First-principles data

formula  space group  case  experiment  functional  remark  result
WMo2S6  -  neutral antisite molybdenum on the tungsten sublattice in a sheet, 36-atom supercell  -  DFT-PBEsol  -  ionization energy 5.9 eV
O1-CoO2  -  2D sheet, number of layers: 3  -  PBE+D3(BJ)  -  work function 7.6 eV
monoclinic HgP4  P21/c  silicon-for-phosphorus substitution (next to 2 P), 1/24 substitution  -  DFT-PBEsol  doubtful: it relaxed to a cell whose proportions differ from the given one's by over 8%  substitution energy 0.4 eV
Ge4S2SeTe  -  2D sheet  -  DFT-PBEsol  doubtful  electron affinity 3.4 eV
rhombohedral K4ZnP2(11-20) slab  R-3m  11.3 Å thick film  -  LAK  doubtful: it includes the strain energy of another functional's geometry  surface energy 0.3 J/m2
rhombohedral Mg2TiGeO6  R3  tantalum-for-titanium substitution, 1/4 substitution  -  revPBE  doubtful: it includes the strain energy of another functional's geometry  substitution energy 1.5 eV
D022 NbAl3(100) slab  -  7.7 Å thick film  -  DFT-PBEsol  -  work function 4.4 eV
face-centered cubic Ni(001) slab  -  13.9 Å thick film  Ni (Fm-3m): mean surface energy = 2.28 J/m² (crystal-vapor)  PET-OMat-S (machine-learned potential)  -  surface energy 2.4 J/m2
W5Mo2  C2/m  (001) surface, 5.3 Å film  -  DFT-PBE  -  work function 3.8 eV
NaSbO2  C2/c  -  -  DFT-PBEsol  doubtful  static dielectric constant 15
rhombohedral Mg4AlSb(11-20) slab  R-3m  4.7 Å thick film  -  PBEsol+D3(BJ)  -  electron affinity 3.4 eV
orthorhombic Ni3Zn3Ge2  Pmm2  -  -  DFT-PBEsol  -  density of states within about 0.4 eV of the Fermi level 0.421 states/eV per atom
alpha-Hg2MoO4  C2/c  2D sheet, 1 monolayer  -  DFT (LDA)  -  mean electron effective mass 0.49 m_e
B1 ZnO(001) slab  -  6.4 Å thick film  -  DFT-PBEsol  -  surface energy 0.8 J/m2
trigonal GeSi3C3Sn  P3m1  neutral antisite tin on the germanium sublattice, 32-atom cell, μ_i = μ_i(pure element)  -  DFT (LDA)  doubtful  formation energy 1.4 eV
osbornite (TiN)  -  (001) facet, 6.4 Å thick film  TiN (Fm-3m): work function = 4.7 eV  DFT-PBEsol  -  work function 3.0 eV
trigonal Ga4Te3Se  P3m1  phosphorus-for-tellurium substitution (site 2 of 3), 1/12 substitution  -  r2SCAN+D3(BJ)  -  lattice constant a 3.983 Å; lattice constant c 16.40 Å; mean distance from the doped site to its 3 nearest neighbours 2.333 Å; change in volume per atom -3.092 %
orthorhombic GaAl2As3(010) slab  Imm2  12.1 Å thick film  -  DFT-PBE  doubtful: it includes the strain energy of another functional's geometry  surface energy 0.7 J/m2
orthorhombic SnSe  Pnma  -  SnSe (Fm-3m): volume = 27.27 Å³/atom (diffraction)  rev-vdW-DF2  -  volume 27 Å³/atom
orthorhombic TaVN2(100) slab  Imm2  8.5 Å thick film  -  DFT-PBEsol  -  work function 4.3 eV
rock-salt ScN  Fm-3m  (001) surface, 4.5 Å film  -  PET-OMAD-S (machine-learned potential)  -  surface energy 1.3 J/m2
cubic Sn3Ge5  P-43m  neutral antisite tin on the germanium sublattice (next to 1 Ge and 3 Sn), germanium-rich, 32 atoms/cell  -  DFT-PBEsol  -  formation energy 0.0 eV
monoclinic Al5GaP2As4  Cm  -  -  PET-OMat-S (machine-learned potential)  -  formation energy -0.5 eV/atom
trigonal Ti4Al2CN(10-10) slab  P-3m1  10.4 Å thick film  -  DFT-PBEsol  -  work function 3.8 eV
monoclinic Bi2Sb2Te5Se  Cm  -  -  MACE-MPA-0 (machine-learned potential)  -  formation energy -0.2 eV/atom
monoclinic MoW2GeSi5  Cm  -  -  rSCAN  -  density of states within about 0.4 eV of the Fermi level 0.115 states/eV per atom
MgZn3O4  Amm2  (010) surface, 4.0 Å film  -  PBE+D3  doubtful: it includes the strain energy of another functional's geometry  surface energy 2.9 J/m2
orthorhombic WMoSi4  Fddd  lead-for-molybdenum substitution, 1/4 substitution  -  DFT-PBEsol  -  density of states within about 0.4 eV of the Fermi level 0.335 states/eV per atom
w-BN  P63mc  neutral N vacancy, 36-atom cell, N-rich  -  DFT-PBEsol  -  formation energy 8.0 eV
monoclinic In4ScAlN6  Cm  -  -  HSEsol  -  computed band gap 1.6 eV
Pb5S4Se  I4/mmm  -  -  DFT (LDA)  -  lowest optical phonon at the zone centre (negative if imaginary) 25.85 cm⁻¹
YThP4  Pmn21  -  -  DFT (r2SCAN)  -  density of states within about 0.4 eV of the Fermi level 0.428 states/eV per atom